Simulation summary

Calculations on Cs13Fe2O5 (P321, trigonal) with r²SCAN yield a magnetic moment of 0.00 μB per atom. Calculations on LiMnTe2 (P3121) with r²SCAN yield a site magnetic moment (max.) of 4.38 μB, a magnetic polarization J of 0.49 T, a magnitude of the spin polarization at the Fermi level of 97 % and a FM stabilisation energy against the most favourable competing order of 51.1 meV per magnetic atom. Calculations on Ca2Au2In (P4/mbm) with r²SCAN yield an average volume per atom of 24.3 Å³/atom. Calculations on La3Co2N3 (I4/mmm, tetragonal) with r²SCAN yield an enthalpy of formation of -1.04 eV/atom. With r²SCAN, we obtain for Ti2Ag (I4/mmm, tetragonal) an enthalpy of formation of -0.02 eV/atom. With PBE, we obtain for LuMoB4 (P-62m, hexagonal) a D_calc of 8.21 g/cm^3, an atomization energy per atom of 6.31 eV/atom and a DOS at the Fermi level of 0.29 per eV per atom. With r²SCAN, we obtain for Ti5Be2B4 (Immm, orthorhombic) a magnetic moment of 0.00 μB per atom. With r²SCAN, we obtain for Cs2RbHgF5 (I4/mcm, tetragonal) a magnetic moment of 0.00 μB per atom. Calculations on K2CuNbSe4 (Fddd, orthorhombic) with PBE yield an average volume per atom of 30.4 Å³/atom. Calculations on LaAlS3 (Pnma) with PBE yield a D_calc of 4.17 g/cm^3, a signed distance to the hull of all other phases (positive above) of 50 meV atom⁻¹ and an atomization energy per atom of 4.99 eV/atom. With a test of r²SCAN+U's magnetic order (no splitting calculated), we obtain for FeO (P21/c, monoclinic) a mean AM spin splitting at the HSE06 level of 0.000 eV. With r²SCAN+rVV10, we obtain for IrPS (P213) a D_calc of 9.38 g/cm^3, a signed distance to the hull of all other phases (positive above) of 13 meV atom⁻¹ and an atomization energy per atom of 5.62 eV/atom. As measured, IrPS (pyrite type) has a density of 9.4 g/cm³ (298 K, X-ray density). Calculations on CsCuO (Cmcm) with DD-RSH-CAM with spin-orbit coupling yield a calculated lowest direct band-to-band transition energy minus band gap in DD-RSH-CAM of 0.07 eV. Calculations on Ag3AuTe2 (Pc, monoclinic) with r²SCAN+rVV10 yield an incompressibility of 29 GPa. As measured, Ag3AuTe2 (cubic petzite, I4132) has a bulk modulus of 52 GPa (powder, high-pressure XRD). Calculations on NaAuSe (Cmme, orthorhombic) (non-spin-polarized) with r²SCAN+rVV10 yield an enthalpy of formation of -0.66 eV/atom. Calculations on Si3As2P (Amm2, orthorhombic) with r²SCAN yield a D_calc of 2.93 g/cm^3 and an atomization energy per atom of 3.98 eV/atom. With r²SCAN, we obtain for Y3Co2Si7 (Amm2, orthorhombic) a D_calc of 4.86 g/cm^3, a signed distance to the hull of all other phases (positive above) of 40 meV atom⁻¹, an atomization energy per atom of 5.17 eV/atom and a DOS at the Fermi level of 0.46 per eV per atom. With r²SCAN, we obtain for LuFeCo (Cmcm) a D_calc of 10.48 g/cm^3, a signed distance to the hull of all other phases (positive above) of 13 meV atom⁻¹, an atomization energy per atom of 4.75 eV/atom and a DOS at the Fermi level of 0.47 per eV per atom. With r²SCAN, we obtain for CuAl (P213, cubic) an enthalpy of formation of -0.17 eV/atom. In the lab, CuAl (C2/m) shows a formation enthalpy of -9.8 kcal/mol (298 K). Calculations on RbMgFeF6 (Imma, orthorhombic) with r²SCAN+U yield an average volume per atom of 15.1 Å³/atom. With r²SCAN, we obtain for MgMnAu2 (Fm-3m, cubic) (remark: the magnetic order is undecided) a site magnetic moment (max.) of 4.23 μB, a magnetic polarization J of 0.74 T, a magnitude of the spin polarization at the Fermi level of 26 % and a FM stabilisation energy against the most favourable competing order of 2 meV per magnetic atom. With PBE, we obtain for Nb5Si3B (P63/mcm) an average volume per atom of 14.9 Å³/atom. With HSE06, we obtain for AgMnCl3 (R32, rhombohedral) a calculated smallest direct gap of 3.98 eV. Calculations on Sc2ZrC2Cl2 (R-3m) with r²SCAN+rVV10 yield an average volume per atom of 16.4 Å³/atom.